Computed values

formula	space group	system	functional	remark	result	experimental value
TiMnFe4	F-43m	(211) surface	r²SCAN	-	surface energy 2.41 J/m²	-
MnVO3-II(100)	-	-	r2SCAN+U	with the H2O split	adsorption energy of H2O on a metal or metalloid ion -1.46 eV	-
monoclinic La2(CN2)3	C2/m	non-spin-polarized	r2SCAN+rVV10	-	volume 14.8 Å³ per atom	-
tetragonal Mn3Si (trimanganese silicide)	I4mm	-	r²SCAN	-	net magnetic moment 0.00 μB per atom	-
CeMgPd	P-62m	-	r2SCAN+rVV10	-	volume 22.9 Å³ per atom	volume 23.25 Å³/atom (diffraction)
tetragonal SrTe2	I4/mcm	-	rev-vdW-DF2	-	volume 34.3 Å³ per atom	-
tetragonal ordered InAs0.5P0.5	I-42d	-	HSE06+D3	-	volume 26.0 Å³ per atom	-
orthorhombic CuCrZrS4	Imma	-	r²SCAN	-	shear modulus 40 GPa; Young's modulus 104 GPa	-
orthorhombic NdOSe	Cmce	-	r2SCAN+D4	-	shear modulus 47 GPa; Young's modulus 121 GPa	-
orthorhombic BiGaO3	Pcca	-	r²SCAN	-	shear modulus 44 GPa; Young's modulus 114 GPa	-
tetragonal LiSi (lithium monosilicide)	I41/a	-	r²SCAN	-	volume 15.6 Å³ per atom	volume 15.70 Å³/atom (293 K, diffraction)
triclinic LuIn17Al6O36	P1	-	HSE	-	calculated band gap 3.40 eV	-